DFT results

## CdSn5O6 (Pmm2), sheet, 1 layer
PBE+D3(BJ) results
remark: doubtful
E_vac − E_VBM: 4.77 eV

## BiSbTe3, isolated sheet
HSE06 results
remark: doubtful
E_vac − E_VBM: 5.43 eV

## Ti3SSe5, sheet
PBE results
E_vac − E_VBM: 6.20 eV

## Janus PtSSe (P3m1), sheet, 1 layer
LDA results
remark: doubtful
E_vac − E_VBM: 6.54 eV

## (11-20)-oriented Y2CH2 surface (P-3m1, trigonal), 3.6 Å thick film
r2SCAN results
E_vac − E_VBM: 2.60 eV

## (11-20)-oriented MgGeN2 surface (P3m1, trigonal), 9.6 Å thick film
HSE06 results
E_vac − E_VBM: 5.62 eV

## ordered In0.5Ga0.5Te, isolated sheet
HSE06 results
E_vac − E_VBM: 5.69 eV

## (010)-oriented ordered Sb2Se1.5Te1.5 surface (C2/m, monoclinic), 8.3 Å thick film
HSE06 results
E_vac − E_VBM: 5.24 eV

## Te8S (C2), (100) surface, 14.7 Å film
PBE results
E_vac − E_VBM: 4.53 eV

## MoWS2Se2, point defect Bi_Se (next to 1 Mo and 2 W) in a sheet, on 1 of 12 sublattice sites
r2SCAN results
remark: doubtful
E_vac − E_VBM: 5.96 eV

## (100)-oriented Nb2MgO6 surface (P-421m, tetragonal), 9.5 Å thick film
PBE results
E_vac − E_VBM: 7.74 eV

## In2Ga2AlP5 (R3m), (11-20) surface, 6.0 Å film
PBE results
E_vac − E_VBM: 5.41 eV

## (100)-oriented theta-Al2O3 surface, 17.4 Å thick film
PBE results
E_vac − E_VBM: 6.84 eV

## Al2GaAs3, (100)-oriented film, t_film ≈ 8 Å, surface ∥ parent {110}_cubic
HSE06@PBE results
E_vac − E_VBM: 5.64 eV

## B3As2Sb (P3m1), (11-20) surface, 7.0 Å film
revTPSS results
E_vac − E_VBM: 5.03 eV

## GaInSSe (P63mc, hexagonal), isolated sheet, 2 monolayers
rVV10 results
remark: doubtful
E_vac − E_VBM: 5.98 eV

## (110)-oriented double perovskite MoZnBa2O6 surface, 8.7 Å thick film
PBE results
E_vac − E_VBM: 5.43 eV

## InGaSbAs (P3m1), (11-20) surface, 4.4 Å film
PBE results
E_vac − E_VBM: 5.21 eV

## Bi4Sb2Te9 (C2/m, monoclinic), isolated sheet, 2 monolayers
PBEsol+D3(BJ) results
E_vac − E_VBM: 4.75 eV

## NiTiCl6 (R3), sheet, 2 layers
LDA results
E_vac − E_VBM: 6.98 eV

## (010)-oriented SnGe2SeTe2 surface (P3m1, trigonal), 6.3 Å thick film
PBE results
E_vac − E_VBM: 4.81 eV

## ordered W0.5Mo0.5S2 (Pmma, orthorhombic), isolated sheet, 1 layer thick
rVV10 results
E_vac − E_VBM: 5.94 eV

## (100)-oriented ZnCd2S2Se surface (I-4m2, tetragonal), 8.1 Å thick film
HSE06@PBE results
E_vac − E_VBM: 6.35 eV

## (100)-oriented SnScSe2I surface (I-4m2, tetragonal), 6.8 Å thick film
PBE results
E_vac − E_VBM: 5.32 eV

## (110)-oriented chalcopyrite ZnGeP2 surface (I-42d, tetragonal), 5.8 Å thick film
PBE results
E_vac − E_VBM: 5.41 eV

## (010)-oriented α-SnS surface, 8.0 Å thick film
HSEsol results
E_vac − E_VBM: 5.53 eV
experimental value: SnS (Pnma): ionisation energy 4.71 eV (single crystal, 300 K, XPS)

## (10-10)-oriented Ca2BaF6 surface (P-3m1, trigonal), 14.0 Å thick film
PBEsol results
E_vac − E_VBM: 6.76 eV

## alpha-GeSe (Pnma, orthorhombic), isolated sheet, 1 layer thick
SCAN results
E_vac − E_VBM: 4.63 eV
experimental value: GeSe (orthorhombic (GeS-type, Pnma)): ionisation energy 5.47 eV (photoemission)

## (11-20)-oriented ordered AlP0.6As0.4 surface (R3m, rhombohedral), 5.9 Å thick film
HSE06 results
E_vac − E_VBM: 5.94 eV

## (010)-oriented AlGa3P2As2 surface (Cm, monoclinic), 9.8 Å thick film
RPBE results
E_vac − E_VBM: 5.06 eV

## KAlF4 (I-4m2), (100) surface, 7.3 Å film
PBE results
E_vac − E_VBM: 9.06 eV

## α-quartz GeO2 (P3121), (0001) surface, 9.6 Å film
PBE results
E_vac − E_VBM: 8.25 eV